DFT results

Calculations on MnF2 (I4/mmm) with HSE06 yield a volume of 11.6 Å³/atom. As measured, MnF2 (P42/mnm) has a volume of 13.10 Å³/atom (diffraction).

With PBEsol, we obtain for Ti2Rh (I4/mmm) (-1.5% uniaxial strain along [001]) a volume of 14.8 Å³/atom.

Calculations on brannerite-type ZnV2O6 with r2SCAN yield a volume of 11.0 Å³/atom. In the lab, ZnV2O6 (C2) shows a volume of 11.07 Å³/atom (diffraction).

With PBEsol, we obtain for CdMgZn3O5 (P1) (uniaxial [010] strain of -2.4%) a volume of 12.5 Å³/atom.

With LDA, we obtain for HfPdNiAl (F-43m) a volume of 14.5 Å³/atom.

Calculations on Hg5Be2Te7 (R-3m) with PET-OMat-S (machine-learned potential) yield a volume of 26.5 Å³/atom.

With PBEsol, we obtain for Co3PdNi4 (C2/m) (at a pressure of 2.5 GPa) a volume of 10.8 Å³/atom.

Calculations on CaCu2O2 (I41/amd) with PBEsol yield a volume of 12.9 Å³/atom.

With LAK, we obtain for NbCo2Ag (Fm-3m) a volume of 14.2 Å³/atom.

With optB86b-vdW, we obtain for KNaAl2Ge2 (P4mm) (at 4 GPa) a volume of 21.4 Å³/atom.

With SevenNet-l3i5 (machine-learned potential), we obtain for LaTaN2O (Fmmm) (uniaxial [100] strain of -1.5%) a volume of 13.2 Å³/atom.

Calculations on In3GaS4Te2 (Cm) (at a pressure of 1.5 GPa) with PET-OMat-S (machine-learned potential) yield a volume of 28.7 Å³/atom.

With rigid-ion Morse (force field), we obtain for ZrO2 (Pca21) ((010)-plane biaxial strain: -3%) a volume of 11.0 Å³/atom. In the lab, unstrained ZrO2 (Pca21) shows a volume of 11.28 Å³/atom (diffraction).

Calculations on SrAg2SeTe (P3m1) (+1.5% biaxial strain in the (10-10) plane) with HSE06 yield a volume of 27.8 Å³/atom.

Calculations on C4H5N3O2 (P1) (uniaxial [100] strain of -1.5%) with rVV10 yield a volume of 9.3 Å³/atom. When unstrained C4H5N3O2 (P1) is measured, the volume is 9.69 Å³/atom (105 K, diffraction).

With SevenNet-l3i5 (machine-learned potential), we obtain for TaPt2Pd (Pmmn) ((001)-plane biaxial strain: -1.6%) a volume of 15.7 Å³/atom.

Calculations on Ti4Ag3AuZn8 (I4/mmm) with MACE-MPA-0 (machine-learned potential) yield a volume of 16.2 Å³/atom.

With MACE-MPA-0 (machine-learned potential), we obtain for NaAuCl4 (C2/c) a volume of 29.1 Å³/atom. Measurements on NaAuCl4 (P21/c) find a volume of 26.29 Å³/atom (diffraction).

Calculations on 1T-NbS2 with r²SCAN+D3(BJ) yield a volume of 19.2 Å³/atom.

With PBEsol, we obtain for Ca2IrO4 (I4/mmm) a volume of 12.5 Å³/atom. Experiment gives Ca2IrO4 (P-62m) a volume of 11.70 Å³/atom (diffraction).

Calculations on Si7Ge2Sn5 (R3m) ((10-10)-plane biaxial strain: -0.8%) with PBEsol yield a volume of 25.0 Å³/atom.

With PBEsol, we obtain for ErOs2 (Fd-3m) a volume of 17.3 Å³/atom.

Calculations on TaNb5C6 (R32) with PBEsol yield a volume of 12.9 Å³/atom.

Calculations on Pt2Al (Pmma) with PBEsol yield a volume of 14.4 Å³/atom.